Calculated properties

Within WC, Ir2ZnGa [Fm-3m] is found to have a volume per atom of 13.6 Å³ per atom.
FeSi-type RuSi [No. 198] (uniaxial strain ε = -0.5% along [110]) was studied in SOGGA11, where its volume per atom equals 13.5 Å³ per atom.
orthorhombic Sc<sub>9</sub>HfZr<sub>2</sub> [No. 71] was studied in MACE-MPA-0 (machine-learned potential), where its volume per atom equals 23.6 Å³ per atom.
Within DFT (r2SCAN), W3Zn2CdMg6 [Fmmm] is found to have a volume per atom of 17.2 Å³ per atom.
In the lab, VB2 (P6/mmm) shows a volume of 7.82 Å³/atom (diffraction). AlB2-type VB2 [P6/mmm] was studied in DFT (r2SCAN), where its volume per atom equals 7.8 Å³ per atom.
When unstrained RuAl (Pm-3m) is measured, the volume is 13.39 Å³/atom (diffraction). Within r2SCAN+SOC, B2 RuAl [Pm-3m] (-1.2% uniaxial strain along [001]) is found to have a volume per atom of 13.2 Å³ per atom.
monoclinic Ba<sub>2</sub>AgAuO<sub>4</sub> [No. 12] was studied in r2SCAN+D4, where its volume per atom equals 17.8 Å³ per atom.
Measurements on unstrained Y2Si2O7 (C2/m) find a volume of 12.91 Å³/atom (100 K, diffraction). β-Y<sub>2</sub>Si<sub>2</sub>O<sub>7</sub> (under biaxial strain of +2% in the (001) plane) was studied in DFT (PBEsol), where its volume per atom equals 13.2 Å³ per atom.
orthorhombic SrMgAuSi<sub>2</sub> [No. 22] was studied in r2SCAN+SOC, where its volume per atom equals 20.4 Å³ per atom.
Within DFT (PBEsol), trigonal CdMg<sub>2</sub>O<sub>3</sub> [No. 156] is found to have a volume per atom of 13.2 Å³ per atom.
orthorhombic V<sub>2</sub>Rh<sub>3</sub> [No. 71] (under 12 GPa pressure) was studied in DFT (PBEsol), where its volume per atom equals 12.8 Å³ per atom.
rhombohedral InGa<sub>2</sub>AlSb<sub>4</sub> [No. 160] was studied in DFT (PBEsol), where its volume per atom equals 30.2 Å³ per atom.
In the lab, ZnAl2Se4 (I-4) shows a volume of 23.58 Å³/atom (diffraction). tetragonal ZnAl<sub>2</sub>Se<sub>4</sub> [No. 111] was studied in DFT (PBEsol), where its volume per atom equals 23.3 Å³ per atom.
Within DFT (r2SCAN), tetragonal HfZrHg<sub>2</sub> [No. 99] is found to have a volume per atom of 21.4 Å³ per atom.
tetragonal SnFBr [No. 129] was studied in DFT (r2SCAN), where its volume per atom equals 22.0 Å³ per atom.
Within rev-vdW-DF2, tetragonal SrPdAuSi<sub>2</sub> [No. 119] (uniaxial strain ε = +2.4% along [110]) is found to have a volume per atom of 19.3 Å³ per atom.